Computed values

Crystal & Space group & Case & observed & Method & Mean atomic volume [Å3/atom] \\
\hline
YPo & P6₃/mmc & - & YPo (Fm-3m): volume = 30.53 Å³/atom (diffraction) & rev-vdW-DF2 & 31.7 \\
Y3In4Al2 & C2/m & - & - & hybrid DFT (HSE06) & 23.7 \\
Li₃NbO₄ & I4̄2m & - & Li3NbO4 (C2/m): volume = 9.48 Å³/atom (300 K, diffraction) & DFT (PBEsol) & 11.3 \\
YSiGe & P63/mmc & - & - & PET-OMat-S (machine-learned potential) & 20.5 \\
CO2 & P42/mnm & at 1.5 GPa & CO2 (Pa-3) at ambient pressure: volume = 14.82 Å³/atom (150 K, diffraction) & HSE06+D3 & 13.2 \\
Au₂Ag₃ & P2/m & - & - & EAM (force field) & 16.8 \\
Ni₇LiCu₄ & Pmm2 & - & - & DFT (PBEsol) & 10.7 \\
Hg₄Zn₃Te₇ & R3m & ordering with R3m symmetry, 43% of pairs unlike & - & DFT (r2SCAN) & 32.5 \\